First-principles data

CdHgZnTe₃ (space group P3m1), -3.6% isotropic strain within the (0001) plane by LDA (VWN) => calculated band gap 0.00 eV
ordered AlAs₀.₅Sb₀.₅ (space group R3m), shear strain of +2.4% between the [0001] and [11̄00] directions by HSE06@PBE => calculated band gap 1.07 eV
SbB3N4 (space group Imm2), at 3 GPa by r2SCAN+SOC => calculated band gap 0.00 eV
CaPtGa (space group Pnma) by PBEsol => calculated band gap 0.00 eV
Cd₂SbCl (space group P3m1) by PBEsol => calculated band gap 0.00 eV
heazlewoodite (Ni₃S₂), +1.5% isotropic strain within the (0001) plane by LDA (VWN) => calculated band gap 0.00 eV [lab value: unstrained Ni3S2 (R32): band gap 0 eV (a metal, no gap)]
1T-HfS2 (space group P-3m1), -3% biaxial strain in the (0001) plane by LDA => calculated band gap 0.41 eV [lab value: unstrained HfS2 (1T octahedral layered, P-3m1): band gap 1.96 eV]
Ba₂CaWO₆ (space group I4/m) by HSE06@PBE => calculated band gap 4.71 eV [lab value: optical gap 3.6 eV (at room temperature, from the onset of optical absorption)]
MgZn3O4 (space group P3m1), +1% biaxial strain in the (0001) plane, other dimensions held by r2SCAN => calculated band gap 1.64 eV [lab value: MgZn3O4 (alloy, P63mc): band gap 3.83 eV (film, optical absorption)]
SrGe₂Si₂ (space group P3̄m1) by PW91 => calculated band gap 0.00 eV
Al₃BN₄ (space group P3m1), at 6 GPa by HSE06@PBE => calculated band gap 5.98 eV
CoNi₃Si₈ (space group C2/m), -0.75% isotropic strain within the (010) plane by PBE => calculated band gap 0.00 eV
MoN (space group P63mc), started as wurtzite by PW91 => calculated band gap 0.00 eV [lab value: MoN (B1, Fm-3m): band gap 0 eV (a metal, no gap)]
Al₃P₂As (space group P3m1) by PBE0 => calculated band gap 2.72 eV
CaCd₂P₂ (space group P3̄m1), under uniaxial strain of -1.6% in the [112̄0] direction by WC => calculated band gap 0.79 eV [lab value: unstrained CaCd2P2 (P-3m1): band gap 1.58 eV (powder, photoluminescence)]
PbCdS2 (space group P3m1) by MS2 => calculated band gap 1.17 eV
MoTe₂, nanosheet, uniaxial Δa/a0 = +2.4%, with a the shortest lattice vector by PBE0@PBE => calculated band gap 2.33 eV
MgI2 (space group P63/mmc) by PBEsol+D3(BJ) => calculated band gap 1.27 eV
zinc-blende AlAs (space group F-43m) by GW (G₀W₀@PBE) => calculated band gap 2.14 eV [lab value: band gap 2.16 eV (cubic, indirect)]
ScSb3Se3Te3 (space group R3m) by PBE+D3(BJ) => calculated band gap 0.31 eV
Zn2SSe (space group P3m1), +2% uniaxial strain along [11-20] by HSE06@PBE => calculated band gap 2.31 eV
Nb₈N₅ (space group Cmmm) by optB86b-vdW => calculated band gap 0.00 eV
InAlO₃ (space group R3c), +0.5% isotropic strain within the (0001) plane by PBE => calculated band gap 2.23 eV
Sb₂S₃, nanosheet by LDA => calculated band gap 1.07 eV
SrS (space group Fm3̄m), constrained to the SrSe lattice by GW (G₀W₀@PBE) => calculated band gap 4.22 eV [lab value: unstrained SrS (face-centred cubic, Fm-3m): band gap 4.3 eV]
GaPO4 (space group I-4) by HSE06@PBE => calculated band gap 6.80 eV [lab value: GaPO4 (P3121): band gap 7.1 eV]
HfNb₅N₆ (space group C2/m) by LDA => calculated band gap 0.00 eV
ordered In₀.₅Al₀.₅P₀.₅Sb₀.₅ (space group Pmm2) by HSE06 => calculated band gap 0.74 eV
TiTaC₂ (space group Pmmn), shear strain of +3% between the [001] and [100] directions by rev-vdW-DF2 => calculated band gap 0.00 eV
GaAl₂As₃ (space group P3m1) by HSE06@PBE => calculated band gap 1.90 eV
ordered Mg₀.₇₅Zn₀.₂₅Se (space group Cm) by AM05 => calculated band gap 1.96 eV
Li₅ZrP₃ (space group C2/c) by HSEsol => calculated band gap 1.53 eV